Calculated properties

PET-OMAD-S (machine-learned potential) run on TaNbMoP₃ [#146] (remark: without LO-TO splitting) finished: maximum zone-center phonon frequency (no LO-TO splitting) = 388 cm-1
AM05 run on KNaSrSn [#216] finished: m_h* (harmonic average over directions) = 0.254 m0
HSE06 run on InGa₅P₃As₃ [#156], fixed InGa₅P₃Sb₃ cell finished: computed band gap = 0.34 eV
r2SCAN run on TiZr₃SSe₇ [#156], (0001) in-plane biaxial strain of +1%, no out-of-plane cell relaxation finished: computed lowest direct band-gap energy E_dir = 0.447 eV
r2SCAN run on NaAg₃ZrSe₄ [#215], (111) in-plane biaxial strain of +2%, no out-of-plane cell relaxation finished: computed band gap = 1.52 eV
PBEsol+DMFT run on Pd₂AsTe [#187] finished: largest screened d-shell local moment in the paramagnetic phase = 0.025 μB, maximum short-time (τ = 0) d-shell moment = 0.781 μB, m*/m_band = 1.030
r2SCAN run on AlB2-type NbB₂ [#191] finished: average DOS within approximately ±0.4 eV of the Fermi level = 0.331 states/eV per atom, Drude plasma energy ħω_p averaged over directions = 8.637 eV, intraband plasma energy for polarisation parallel to the basal plane = 8.509 eV, Drude plasma frequency for light polarized along c = 8.887 eV, product of resistivity and electron mean free path, averaged over directions = 6.035 10⁻¹⁶ Ω m², ρ_0λ within the basal plane = 6.124 10⁻¹⁶ Ω m²
HSE06 run on TaNb₂Si₃C₆ [#156] finished: average DOS within approximately ±0.4 eV of the Fermi level = 0.239 states/eV per atom
HSE06 run on CaRuAs [#187] finished: average DOS within approximately ±0.2 eV of the Fermi level = 0.760 states/eV per atom
WC run on CoB [#62], shear strain of +1.5% between the [001] and [010] directions finished: average DOS within approximately ±0.2 eV of the Fermi level = 0.211 states/eV per atom
LDA run on CsBrCl₂ [#194] finished: m_h* (harmonic average over directions) = 1.760 m0, single-crystal elastic constant C11 = 15.88 GPa, single-crystal elastic constant C12 = 12.19 GPa, single-crystal elastic constant C13 = 9.26 GPa, single-crystal elastic constant C33 = 11.54 GPa
r2SCAN run on Sc6OsRu3Au2 [I4mm] finished: average DOS within approximately ±0.4 eV of the Fermi level = 0.397 states/eV per atom, frequency of the highest optical mode at Γ in the computed cell = 321.4 cm-1, mixing energy relative to Sc₃Ru₂Au and Sc₃Os₂Au in the P4/mmm structure = -1.523 meV per atom
r²SCAN+SOC run on Ta₂VN₃ [#194] finished: mean atomic volume = 10.1 Å³/atom
SevenNet-0 (machine-learned potential) run on Ni₄NbV₃ [#139] finished: lowest optical phonon frequency at Γ (imaginary shown as negative) = -26.36 cm-1
r2SCAN run on Au₂CdSiS₄ [#121] finished: frequency of the highest optical mode at Γ in the computed cell = 481.3 cm-1
PET-OMat-S (machine-learned potential) run on InTaO4 [Cmmm], +2% uniaxial strain along [100] finished: ΔE vs. the undeformed cell = 6.062 meV per atom, uniaxial tensile stress (negative in compression) = 7.536 GPa
PBEsol run on RbLi₂VO₄ [#121] finished: effective mass of electrons = 3.62 m0
PBEsol run on EuSnSeTe [#166] finished: B_0 = 46 GPa
WC run on KErS2 [R-3m] (remark: not the ground state) finished: largest on-site spin moment = 2.715 μB
HSE06 run on LiAgGeO₃ [#19] finished: mean atomic volume = 12.6 Å³/atom
PET-OMat-S (machine-learned potential) run on Ga₆NP₅ [#25] finished: G_Hill = 53.51 GPa, isotropic Young's modulus in the Voigt–Reuss–Hill (VRH) scheme = 131.7 GPa, Poisson's ratio (Voigt–Reuss–Hill average) = 0.231, Vickers hardness H_V from an empirical formula = 8.079 GPa, longitudinal wave velocity of the polycrystalline aggregate = 5.999 km s⁻¹, shear sound speed (polycrystalline) = 3.550 km s⁻¹
LDA run on CaZrO3 [Cmcm] finished: m_h* (harmonic average over directions) = 0.944 m0
SevenNet-l3i5+D3(BJ) (machine-learned potential) run on La₂IBr₅ [#8] finished: E_f = -2.21 eV atom⁻¹
PBEsol run on LaMg₆In₂ [#123] (remark: without LO-TO splitting) finished: maximum zone-center phonon frequency (no LO-TO splitting) = 258 cm-1
MACE-MPA-0 (machine-learned potential) run on NbSi₃C₄ [#156] finished: lowest optical phonon frequency at Γ (imaginary shown as negative) = 97.18 cm-1
HSE06 run on TiRuCoGa [#216], at 8 gigapascals (remark: without LO-TO splitting) finished: maximum zone-center phonon frequency (no LO-TO splitting) = 291 cm-1
optB88-vdW run on CaMnAgGe2 [F222] finished: net magnetization = 0.75 μ_B/atom
r2SCAN run on Heusler FeCo2Ge [Fm-3m], -1.2% uniaxial strain along [110] finished: net magnetization = 1.50 μ_B/atom [measured: unstrained FeCo2Ge (Fm-3m): saturation moment per atom = 1.42 μB (polycrystal, saturation magnetisation at 5 K)]
PBEsol run on W2RhNi [Pmm2] finished: average DOS within approximately ±0.2 eV of the Fermi level = 0.663 states/eV per atom, Fermi-surface average of v_F = 4.355 10⁵ m/s, G_Hill = 133.8 GPa, isotropic Young's modulus in the Voigt–Reuss–Hill (VRH) scheme = 349.8 GPa, Drude plasma energy ħω_p averaged over directions = 5.545 eV, product of resistivity and electron mean free path, averaged over directions = 8.306 10⁻¹⁶ Ω m²
LDA run on Ga₅NP₃As [#44] finished: effective mass of electrons = 0.07 m0
PBEsol+DMFT run on TiCuAl2 [Fm-3m] finished: computed band gap = 0.00 eV
N12-SX run on TiTa₂Cr [#123] finished: computed band gap = 0.00 eV